Calculated properties

Formula  Symmetry  System  Method  Remark  Theoretical band gap [eV]  lab value
ZnIn₄P₄S  #160  -  GW (G0W0 from r²SCAN)  -  1.37  -
KYLuF₇  #38  -  HSE12  -  9.24  -
CsRbGeCl₄  #107  -  GLLB-SC  -  2.78  -
Mg2AuGaSe4  I-42m  at 6 GPa  HSE  -  2.20  -
ordered NdNiGe₀.₅Si₀.₅  #187  -  HSE  -  0.00  -
YPd₂Al  #194  under 3 GPa  HSE12  -  0.00  -
BaSrCaFeO₅  #44  under 8 GPa  PBEsol+SOC  -  0.00  -
VMnFeSn  F-43m  on the lattice of TaMnFeSn  AM05  -  0.00  -
TaSi₂C₃  #156  same cell size and shape as TiSi₂C₃  r²SCAN  -  0.00  -
ordered AlP₀.₄As₀.₂Sb₀.₄  #160  (0001) plane strained biaxially by -2%  HISS+SOC  -  0.63  -
Zn5S4Te  R3m  at 3 GPa  TASK  -  1.68  -
cubic SrF₂  #225  -  GW (G0W0 from r²SCAN)  -  10.38  -
AuCu  #59  -  HSE12s  doubtful: it relaxed to a cell whose proportions differ from the given one's by over 8%  0.00  -
CsLaTe₂O₈  #164  -  HSE  -  4.84  -
Y₆InSnC₂  #225  same cell size and shape as Y₆SnGeC₂  HSE  -  0.00  -
CdIn₂Se₄  #121  -  DD-RSH-CAM  -  1.97  CdIn2Se4 (α, P-42m): band gap 1.55 eV (indirect, photoconductivity)
TeO2  Pmc21  -  HSE06+D3  -  4.39  TeO2 (α, P41212): optical gap 3.75 eV
FrInTe₂  #194  -  r²SCANh  -  1.22  -
AgNbO3  P4mm  -  M06-SX  -  3.45  AgNbO3 (phase not stated): band gap 2.8 eV (approximate)
HgGa₂S₂Se₂  #5  under 2 GPa  GGA-PBEsol  -  1.21  -
MgNiP  #194  -  HSE  -  0.00  -
HfNbC  Pmn21  -  optB86b-vdW  -  0.00  -
Pd₂Cu₂InSn  #107  (110) plane strained biaxially by -0.8%  vdW-DF3-opt2  -  0.00  -
CrSe₂  #205  -  GGA-PBEsol  -  0.00  CrSe2 (1H (trigonal prismatic) monolayer, P63/mmc): band gap 0.75 eV (monolayer, film, nanostructure, scanning tunneling spectroscopy)